crystal	space group	case	method	remark	result	experiment
CdZnSe2	P3m1	(11-20) surface, 4.1 Å film	GGA-PBE	-	conduction band minimum below the vacuum level 3.16 eV	-
BaCu2As2	-	(101)-oriented film, roughly 8 angstroms thick, using the ordered phase's crystallographic axes	r²SCAN	-	D(E) averaged from about 0.2 eV below to about 0.2 eV above EF 0.432 states/eV per atom	-
cubic Cs3TeF	Pm-3m, cubic	As_Te, 1 in every 7 substituted	r²SCAN	-	net μ_spin per cell 1 μB; maximum site-projected spin moment 0.750 μB	-
hcp Cd	P63/mmc	(10-10) surface, 15.2 Å film	GGA-PBE	-	calculated Eg 0.00 eV	bulk Cd (P63/mmc): band gap = 0 eV (a metal, no gap)
monoclinic TiPdSi2	P21/m, monoclinic	-	PET-MAD-S 1.6 (machine-learned potential)	-	bulk modulus B0 124 GPa	-
CuPt-ordered InGaSb2	R3m	(11-20) surface, 9.1 Å film	AM05	doubtful: it includes the strain energy of another functional's geometry	surface energy σ 0.41 J m⁻²	-
tetragonal SnPb3O4	I4mm, tetragonal	nanosheet, 1-layer	rVV10	-	⟨dNN⟩ 2.293 Å; vertical distance between the top and bottom atoms 2.498 Å; lattice parameter along the a axis 5.635 Å	-
2H-copper aluminum oxide (11-20)	-	slab thickness = 5.7 Å	WC	-	conduction band minimum below the vacuum level 3.36 eV	-
fergusonite yttrium niobate (010)	C2/c, monoclinic	slab thickness = 16.6 Å	PBE0@PBE	-	calculated Eg 6.11 eV	bulk YNbO4 (C2/c): optical gap = 4.4 eV (luminescence excitation spectrum)
monoclinic ordered Zr0.25Ti0.75Si2	Cm, monoclinic	neutral Zr_Ti (site 1 of 2), vs. pure elements, 24 atoms/cell	GGA-PBE	doubtful: it includes the strain energy of another functional's geometry	E_f 0.14 eV	-
zinc-blende AlAs	F-43m	C substituting for As, 1 in 16	PBE+D3(BJ)	doubtful: it includes the strain energy of another functional's geometry	ΔE_sub 1.83 eV	-
rhombohedral Fe2Sc3InS8	R-3m, rhombohedral	-	MACE-MPA-0 (machine-learned potential)	-	transverse wave speed cT in a polycrystalline solid 2.553 km s⁻¹; θD from elastic constants 310.4 K	-
rhombohedral ordered PbS0.5Se0.5 (11-20)	R-3m, rhombohedral	slab thickness = 6.4 Å	LAK	doubtful: it includes the strain energy of another functional's geometry	surface energy σ 0.57 J m⁻²	-
PbCd2S3	Imm2	(100) surface, 6.3 Å film	GGA-PBE	-	E_vac − E_VBM 5.04 eV	-
rhombohedral SrZrO2	R3m, rhombohedral	-	GGA-PBEsol	-	atomic volume 18.7 Å3/atom	-
beta-nickel hydride (001)	-	slab thickness = 9.3 Å	GGA-PBE	doubtful	D(E) averaged from about 0.2 eV below to about 0.2 eV above EF 0.543 states/eV per atom	-